DFT results

HSE06+D3 predicts that carbon diselenide in P4₂/mnm (at 3 gigapascals) has a V/N of 24.8 A^3/atom.
GGA-PBEsol gives Bi2RuFeO6 in C2/m a V/N of 12.1 A^3/atom.
GGA-PBEsol gives fergusonite gadolinium niobate (+3% isotropic strain within the (001) plane) a V/N of 12.8 A^3/atom.
PET-OMat-S (machine-learned potential) gives PdTi in P4/nmm a V/N of 16.0 A^3/atom. Measurements on PdTi (Pm-3m) find a volume of 16.08 Å³/atom (diffraction).